First-principles data

Crystal; Symmetry; System; Theory; Remark; Result; expt.
UBi2O6; #164; +2% biaxial strain in the (0001) plane; GGA-PBEsol; -; "lowest optical phonon at the zone centre (negative if imaginary) 64.20 cm⁻¹; mean electronic relative permittivity 7.809; long-wavelength refractive index (mean over directions) 2.794; birefringence (extraordinary less ordinary index) -0.061"; -
Ti2Se; #194; on the lattice of Hf2Se; GGA-PBEsol; -; "density of states within about 0.2 eV of the Fermi level 0.822 states/eV per atom; shear modulus (Hill average) 48.59 GPa; Young's modulus (Hill average) 110.6 GPa; elastic constant C11 105.0 GPa; elastic constant C12 18.71 GPa; elastic constant C13 17.36 GPa"; -
Cd4SnSiO8; P2/m; at 1.5 GPa; GGA-PBEsol; -; theoretical band gap 0.7 eV; -
Cu2BiInSe4; #121; -; HSE; -; energy of formation -0.4 eV per atom; -
2H-TaSe2; #194; -2.4% uniaxial strain along [1-100]; MS-PBEl; -; theoretical band gap 0.0 eV; unstrained TaSe2 (P63/mmc): band gap = 0 eV (a metal, no gap)
Ag2SiTe3; #44; -0.75% uniaxial strain along [100]; GGA-PBEsol; -; volume 29 Å³ per atom; -
Al5GaP5As; Pmm2; -; r²SCAN; -; hole mass (harmonic mean over directions) 0.366 m_e; -
B1 YN; -; +2.25% shear strain between [001] and [110]; r²SCAN; -; theoretical smallest direct gap 0.933 eV; unstrained YN (Fm-3m): smallest direct gap = 1.45 eV (powder, optical absorption edge)
P2Se3; P-3m1; on the lattice of As2Se3; HSE06+D3(BJ); -; theoretical band gap 0.4 eV; -
IrNi2AgO6; #146; -; r2SCAN+rVV10; doubtful; net moment 0.2 μB per atom; -
CdSe; #166; -; rev-vdW-DF2; -; "elastic constant C33 26.90 GPa; elastic constant C44 9.30 GPa; Poisson's ratio (Hill average) 0.294"; CdSe (P63mc): Poisson's ratio = 0.37
Ta2Ir2Zn; P4/mbm; -; MACE-MPA-0 (machine-learned potential); -; energy of formation -0.4 eV per atom; -
AgPbSBr; P4/nmm; -; r²SCAN; -; theoretical band gap 0.0 eV; -
NaCuS; #194; -; GGA-PBEsol; -; theoretical smallest direct gap 0.322 eV; -
Os2Ni9As; #123; -; PET-OMat-S (machine-learned potential); -; "shear modulus (Hill average) 63.11 GPa; Young's modulus (Hill average) 172.0 GPa; elastic constant C11 262.3 GPa; elastic constant C12 194.8 GPa; elastic constant C13 177.2 GPa; elastic constant C33 256.8 GPa"; -
Pb2RuTaO6; P4/mmm; -1% biaxial strain in the (110) plane; r²SCAN; -; volume 13 Å³ per atom; -
RbCrS2; C2/c; on the lattice of RbCrSe2; HSE; doubtful: it relaxed to a cell whose proportions differ from the given one's by over 8%; theoretical band gap 2.2 eV; -
SnSiAs2; #122; -; HSE; -; density of states within about 0.2 eV of the Fermi level 0.045 states/eV per atom; -
Ti2Nb2CN; #156; -; OFR2; -; density of states within about 0.2 eV of the Fermi level 0.689 states/eV per atom; -
NaCl-type USb; -; -; HSE; -; energy of formation -1.0 eV per atom; formation enthalpy = -138.5 kJ/mol (298.15 K, direct reaction calorimetry)
SiSn; #225; -; SCAN; doubtful: it includes the strain energy of another functional's geometry; energy relative to the P3m1 structure 288.1 meV/atom; -
Ta2VSnSe8; #156; -; optB86b-vdW+SOC; -; net moment 0.1 μB per atom; -
Au2CuSn4; #12; at 0.5 GPa; PET-OMAD-S (machine-learned potential); -; volume 22 Å³ per atom; -
Nb; #227; -; AM05; -; volume 18 Å³ per atom; Nb (Im-3m): volume = 17.98 Å³/atom (diffraction)
CuAgSb2S4; #31; -; B3LYP; -; theoretical smallest direct gap 2.086 eV; -
Li3CuI4; #38; -; PET-OMat-S (machine-learned potential); -; volume 32 Å³ per atom; -
Ca2FeMoO6; #123; -; HSE; doubtful; theoretical band gap 0.0 eV; -
Pd3Ni3Ag2AuIn6; #146; -; PET-OMat-S (machine-learned potential); -; energy of formation -0.2 eV per atom; -
Mo4Mn5CrCo2; C2/m; -; GGA-PBEsol; -; energy of formation -0.1 eV per atom; -
TaPd2In; P4/mmm; on the lattice of ZrPd2In; r²SCAN; -; "elastic constant C13 82.71 GPa; elastic constant C33 127.7 GPa; elastic constant C44 23.36 GPa; Poisson's ratio (Hill average) 0.424"; -
WMoGeSi3; #99; +0.75% biaxial strain in the (001) plane; LAK; -; density of states within about 0.2 eV of the Fermi level 0.070 states/eV per atom; -
Cu2Sn3Pb; #224; -; GGA-PBEsol; doubtful; density of states within about 0.4 eV of the Fermi level 0.527 states/eV per atom; -